Computed values

CdAg2GeTe4 (space group No. 121) was studied in DFT-PBEsol, where its volume equals 31.2 Å3/atom. Within HSEsol, AlZnTi6 (space group No. 200) (remark: without LO-TO splitting) is found to have a highest optical phonon frequency at Γ of 353 1/cm. PtSnS3Te (space group No. 156) was studied in HSE06+D3(BJ), where its enthalpy of formation equals -0.50 eV per atom. MnGa2S4 (space group I-4) (-1.5% biaxial strain in the (001) plane) was studied in hybrid DFT (HSE06), where its a-axis lattice constant equals 5.428 Å, its c equals 10.45 Å, its D_calc equals 3.480 g/cc, its mean nearest-neighbour (NN) spacing equals 2.306 Å, its min. Ga–1NN distance equals 2.285 Å and its distance from Ga to its farthest first-shell neighbor equals 2.287 Å. In the lab, unstrained MnGa2S4 (I-4) shows a = 5.46 Å (single crystal, X-ray diffraction). In the lab, unstrained MnGa2S4 (α, C2/c) shows a density of 3.6 g/cm³ (X-ray density).